Computed values

When a neutral vacant Ba site (Va_Ba) (3-fold site) in Ba₂SrAg in R3m (28 atoms per supercell, pure elements as reference) is calculated with DFT (r2SCAN), the E_f is 0.90 eV. When baryte (BaSO₄) is calculated with r2SCAN+D3(BJ)-ATM, the V/N is 14.4 Å³/atom. When it is measured, the volume is 14.44 Å³/atom (diffraction). We ran r2SCAN+D3(BJ) on substitutional Li on the Ag site (Li_Ag) (site 2 of 3) in Ca₄MgAg₃ in P4/mmm (1 out of 12) and found that its substitution energy is 0.42 eV. We ran EV93 on the (001) surface of MnAu₂Ag₆ in C2/m (film thickness 6.0 Å) (remark: doubtful) and found that its electronic density of states near the Fermi level (within about 0.2 eV) is 0.416 states/eV per atom and its spin polarization near E_F is -27.79 %. We ran DFT (r2SCAN) on Pb substituting for Sb in BaSbAs2 in C2/m (1 in 8) and found that its cell length a is 10.41 Å, its cell length b is 7.998 Å, its c is 6.321 Å, its doped-site bond distance d_avg, averaged over the 3 nearest neighbours is 2.837 Å and its change in average atomic volume is 0.027 %. We ran DFT (PBEsol) on the (100) surface of Co₃B in Pnma (film thickness 5.1 Å) and found that its surface energy per unit area is 3.26 J/m2. We ran DFT (r2SCAN) on a neutral Pt-on-Si antisite (site 1 of 3) in Y2CrPt3Si4 in P-4m2 (30-atom cell) and found that its electronic density of states near the Fermi level (within about 0.4 eV) is 0.392 states/eV per atom, its spin polarization near E_F is -0.81 %, its net spin magnetization integrated over the cell is 8.553 μB and its maximum spin magnetic moment on a single atom is 2.860 μB. We ran DFT (PBEsol) on a neutral vacant Zr site (Va_Zr) (site 1 of 4) in Zr₄NbCN₄ in Cm (simulation box of 30 atoms) and found that its electronic density of states near the Fermi level (within about 0.4 eV) is 0.266 states/eV per atom. When ullmannite-type IrSbSe is calculated with GW (G0W0 from r2SCAN), the calculated band gap is 1.50 eV. When anti-CdCl2-type Cs₂O in R-3m is calculated with LDA (VWN), the calculated E_g (direct) is 1.335 eV. Measurements on it find a smallest direct gap of 2.2 eV (powder, 4.2 K, optical absorption). When the (001) surface of BaSe₃ in Cmcm (film thickness 5.8 Å) is calculated with r2SCAN+D4, the surface energy per unit area is 0.26 J/m2. When B₂CS in I-42d is calculated with DFT (PBEsol), the V/N is 8.7 Å³/atom. When the (100) surface of SrAu₂ZnGa in I-4m2 (film thickness 6.4 Å) is calculated with r2SCAN+D4 (remark: doubtful), the electronic density of states near the Fermi level (within about 0.2 eV) is 0.413 states/eV per atom. When a neutral Ag-on-Pt antisite defect (Ag_Pt) (next to 2 Ag, 2 Hf and 8 Pt) in HfPt₆Ag in P4/mmm (32 atoms per supercell, pure elements as reference) is calculated with DFT (r2SCAN), the E_f is 0.57 eV. We ran optPBE-vdW on BaSr₂RhO₅ in Immm (remark: doubtful: it includes the strain energy of another functional's geometry) and found that its enthalpy of formation is -2.40 eV per atom. When a neutral Al vacancy (next to 4 Cu and 4 Ni) in Ni3CuAl4 in Pmmm (32-atom cell) is calculated with DFT (r2SCAN), the electronic density of states near the Fermi level (within about 0.4 eV) is 0.364 states/eV per atom. When the (110) surface of Co₅CuGa₄ in P4/mmm (film thickness 6.0 Å) is calculated with DFT (PBEsol), the work function is 4.90 eV. We ran DFT-LDA on substitutional Al on the Ge site (Al_Ge) in Ti₂GeO₆ in C2/c (1 out of 4) (remark: doubtful: it includes the strain energy of another functional's geometry) and found that its substitution energy is -0.78 eV. We ran PET-OMat-S (machine-learned potential) on YLu₃Cu₄C₄ in I-42m and found that its V/N is 15.3 Å³/atom. When the (110) surface of V₃Ru in Fm-3m (film thickness 10.4 Å) is calculated with HISS, the electronic density of states near the Fermi level (within about 0.2 eV) is 0.610 states/eV per atom. When a slab cut parallel to the (100) plane of Pt₃Ni (slab thickness of about 8 Å) is calculated with hybrid DFT (HSE06), the magnetic moment per atom is 0.52 μ_B/atom. When the (100) surface of double perovskite Sr₂CoWO₆ in I4/m (film thickness 5.5 Å) is calculated with DFT (PBEsol) (remark: not the ground state), the surface energy per unit area is 0.80 J/m2. We ran DFT (r2SCAN) on a neutral vacant Se site (Va_Se) in CuIn₂S₂Se₂ in C2 (simulation box of 35 atoms) and found that its electronic density of states near the Fermi level (within about 0.4 eV) is 0.563 states/eV per atom. We ran DFT-LDA on the (010) surface of AgSn₂Se₃ in Immm (film thickness 5.7 Å) and found that its work function is 4.99 eV. When the (010) surface of In3AsS3 in Cm (6.1 Å film) is calculated with DFT (r2SCAN), the E_vac − E_CBM is 4.40 eV. When a neutral vacant Mo site (Va_Mo) in MoPd₆Al in P4/mmm (simulation box of 32 atoms) is calculated with PBEsol+DMFT, the largest paramagnetic-state d-shell local moment at long times is 0.286 μB and the largest instantaneous d-shell magnetic moment is 1.862 μB. We ran DFT (r2SCAN) on a neutral N vacancy (next to 3 In and 1 Y) in YIn6GaN8 in P-42m (32-atom cell) and found that its average outward breathing displacement of the defect's nearest neighbours is -0.086 Å and its maximum displacement of a host atom from its unrelaxed position is 0.100 Å. When substitutional Sb on the Si site (Sb_Si) (site 4 of 4) in Hf₂PdNiSi₄ in Pm (1 out of 16) is calculated with hybrid DFT (HSE06), the substitution energy is 0.35 eV. We ran hybrid DFT (HSE06) on the (010) surface of CaAu3Sn3 in P21/m (4.7 Å film) (remark: doubtful) and found that its electronic density of states near the Fermi level (within about 0.2 eV) is 0.229 states/eV per atom. We ran MACE-MPA-0 (machine-learned potential) on Na₃H₂I in Immm and found that its G_Hill is 10.37 GPa, its polycrystalline Young's modulus (Hill) is 24.96 GPa, its Poisson's ratio from the Hill-averaged bulk and shear moduli is 0.203, its longitudinal wave speed c_L in a polycrystal is 3.232 km/s, its transverse elastic wave velocity in the polycrystal is 1.973 km/s and its Debye temperature from elastic constants is 236.8 K. We ran DFT (r2SCAN) on La₂Rh₅B₄ in Fmmm and found that its density ρ is 8.840 g cm⁻³, its mean distance to the closest neighbouring atom is 2.316 Å, its cell length a is 5.521 Å, its cell length b is 10.05 Å, its c is 11.31 Å and its mean nearest-neighbour (NN) distance of rhodium for a coordination number of 4 is 2.169 Å. Measurements on La2Rh5B4 (Fmmm) find a = 5.515, b = 9.964, c = 11.343 Å (on the paper's own axes). We ran hybrid DFT (HSE06) on the (010) surface of MgCd₃SSe₃ in Cm (film thickness 6.4 Å) and found that its calculated band gap is 2.92 eV.